Q: What does DFT (r2SCAN) give for an Ag_{Pd} center (7-fold site) in Sr3PtPd8 intermetallic in C2/m, #12 (1/24 substitution)?
A: The lattice constant a is 9.473 Å, the lattice constant b is 5.484 Å, the lattice constant c is 9.509 Å, the mean distance from the doped site to its 7 nearest neighbours is 2.761 Å and the change in volume per atom is 0.563 %.

Q: What does DFT (r2SCAN) give for Sr3Al2Ge2 (strontium aluminum germanide) in Immm, #71?
A: The lattice constant a is 4.234 Å, the lattice constant b is 4.872 Å, the lattice constant c is 19.23 Å, the density is 3.869 g/cm³, the mean distance to the nearest neighbour is 2.905 Å and the shortest distance between two atoms is 2.551 Å.

Task: estimate the DFT (r2SCAN) result for a Li_{Hg} center (site 4 of 4) in Hg7STe6 in I-4m2, #119 (1/14 substitution).
Answer: lattice constant a 4.550 Å, lattice constant c 45.34 Å, mean distance from the doped site to its 4 nearest neighbours 2.734 Å and change in volume per atom -1.524 %

Task: estimate the DFT (r2SCAN) result for a Br_{Te} center (site 2 of 6) in Be3CdZn2Te6 (beryllium cadmium zinc telluride) in P3m1, #156 (1/24 substitution).
Answer: lattice constant a 4.185 Å, lattice constant c 21.02 Å, mean distance from the doped site to its 4 nearest neighbours 2.644 Å and change in volume per atom -0.092 %

Q: What does DFT (r2SCAN) give for MnGa2S4 in I-4?
A: The lattice constant a is 5.457 Å and the lattice constant c is 10.27 Å.
In experiments on MnGa2S4 (I-4), a = 5.46 Å (single crystal, X-ray diffraction).

Q: What does DFT (r2SCAN) give for BaCaGa2Si2 (barium calcium gallium silicide) in P6_3/mmc, #194?
A: The lattice constant a is 4.175 Å and the lattice constant c is 19.05 Å.

Task: estimate the DFT (r2SCAN) result for Ag substituting for Rh (12-fold site) in YRh3P in I4mm (1 in 15).
Answer: lattice constant a 3.978 Å, lattice constant c 10.45 Å, mean distance from the doped site to its 2 nearest neighbours 2.537 Å and change in volume per atom 1.222 %

Task: estimate the DFT (r2SCAN) result for TiTaNi2Si2 in Amm2.
Answer: lattice constant a 3.230 Å, lattice constant b 3.930 Å and lattice constant c 12.80 Å